Computed values

Calculations on tetragonal Al4Ta2Ti [I4/mmm, no. 139] with r²SCAN+SOC (remark: doubtful: the average over energy may be far from the value at the Fermi level itself, and can even change the other way) yield a DOS near EF (about ±0.2 eV) of 0.346 states/eV per atom.

With r2SCAN, we obtain for Sr2NaLaIr [P4/mmm] (on the lattice of Sr2CaLaIr) an intrinsic resistivity at 300 K of 32.7 micro-ohm cm.

Calculations on RuPtZnAl [F-43m] with HSE06 (remark: without LO-TO splitting) yield a highest Γ-point phonon frequency of 306 cm^-1.

Calculations on rhombohedral RhPbF6 [R-3, no. 148] with SevenNet-l3i5 (machine-learned potential) yield a stiffness matrix element C44 of 20.95 GPa, a Poisson's ratio from the Hill-averaged bulk and shear moduli of 0.240, a polycrystalline longitudinal elastic wave velocity vl of 2.514 km s⁻¹, a polycrystalline shear wave velocity of 1.470 km s⁻¹ and an elastic-constant Debye temperature TD of 190.3 K.

Calculations on monoclinic AlGa2Y2BAs6 [C2, no. 5] with r2SCAN (remark: doubtful: the cell and its end members may not have kept one structure) yield a mixing enthalpy with respect to C2221 YGaAlAs3 and C2221 YGaBAs3 of -3.162 meV atom⁻¹.

With r²SCAN+D3(BJ), we obtain for trigonal SnTaZrS6 [P3m1, no. 156] a unit-cell edge length a of 3.565 Å, a c-axis length of 17.67 Å, a mass per unit volume of 4.980 g/cc, an average nearest-neighbor distance ⟨dNN⟩ of 2.530 Å, a shortest Ta–X distance (X in the first shell) of 2.505 Å and a longest Ta–X distance (X = first-shell neighbor) of 2.506 Å.

With HSE06, we obtain for double perovskite YBa2SbO6 (remark: doubtful: it includes the strain energy of another functional's geometry) a formation energy of -2.82 eV per atom.

With HSE06, we obtain for LaYIn2O6 [Pmn21] an average electron effective mass of 0.40 m0.

With PET-OMat-S (machine-learned potential), we obtain for MgHgZn2Te4 [P3m1] (-3% biaxial strain in the (0001) plane) a mean atomic volume of 31.3 Å³ per atom.

Calculations on trigonal Ga3AsSb2 [P3m1, no. 156] (at 4 GPa) with HISS+SOC (remark: doubtful) yield a computed direct gap Eg,dir of 0.285 eV.

Calculations on rhombohedral PbIn2CdO6 [R3, no. 146] with PBEsol yield a compression modulus of 146 GPa.

Calculations on orthorhombic TaAgS3 [Cmcm, no. 63] with PET-OMat-S (machine-learned potential) yield a mean atomic volume of 18.9 Å³ per atom. In the lab, TaAgS3 (Cmcm) shows a volume of 18.39 Å³/atom (diffraction).

Calculations on orthorhombic In5As3SO2 [Pmm2, no. 25] (-1.6% uniaxial strain along [100]) with PET-OMat-S (machine-learned potential) (remark: without LO-TO splitting) yield a highest Γ-point phonon frequency of 470 cm^-1.

Calculations on trigonal ordered In0.5Al0.5P [P3m1, no. 156] (-0.75% uniaxial strain along [0001]) with HSE06 yield a computed bandgap of 2.24 eV. Measurements on In0.5Al0.5P (alloy, F-43m) find a smallest direct gap of 2.69 eV (film, 5 K).

With r2SCAN, we obtain for trigonal GaAl2In3Sb6 [P31m, no. 157] a harmonic mean of the directional hole effective masses of 0.109 m0, a Γ-point frequency of the computational cell's topmost phonon branch of 302.0 cm^-1 and a mixing enthalpy with respect to P3m1 InGaSb2 and P3m1 InAlSb2 of 1.166 meV atom⁻¹.

Calculations on rhombohedral Ba3SiSe4O [R3m, no. 160] with r²SCAN+D3(BJ)-ATM yield a one-third of the trace of the high-frequency dielectric tensor of 4.776, an orientationally averaged refractive index in the long-wavelength limit of 2.186 and a Δn (ne − no) of -0.199.

With PBEsol, we obtain for Ta3W5 [Im-3m] a mean atomic volume of 16.3 Å³ per atom.

With PBEsol, we obtain for orthorhombic Ba3SSe2 [Immm, no. 71] a polycrystalline shear wave velocity of 2.201 km s⁻¹ and an elastic-constant Debye temperature TD of 224.9 K.

Calculations on cubic InCu4La [F-43m, no. 216] (-1% biaxial strain in the (001) plane) with r²SCAN+D3(BJ) yield a computed bandgap of 0.00 eV.

Calculations on tetragonal NiCo2YB [P4/mmm, no. 123] with r²SCAN+rVV10 yield a formation energy of -0.26 eV per atom.

With PBEsol, we obtain for trigonal PbFe2Ba3S9 [P-3m1, no. 164] a mean atomic volume of 23.0 Å³ per atom.

With r2SCAN, we obtain for cubic BiAuBa2 [Fm-3m, no. 225] a formation energy of -1.04 eV per atom.

Calculations on monoclinic NbTaCS2 [C2/m, no. 12] (on the lattice of TaNbCSe2) with r2SCAN yield a DOS near EF (about ±0.2 eV) of 0.285 states/eV per atom.

With PET-OMat-S+D3(BJ) (machine-learned potential), we obtain for rhombohedral Al5Ga2P7 [R3m, no. 160] a stiffness matrix element C44 of 42.71 GPa, a Poisson's ratio from the Hill-averaged bulk and shear moduli of 0.264, an empirical Vickers hardness estimate of 7.290 GPa, a polycrystalline longitudinal elastic wave velocity vl of 7.233 km s⁻¹, a polycrystalline shear wave velocity of 4.095 km s⁻¹ and an elastic-constant Debye temperature TD of 497.5 K.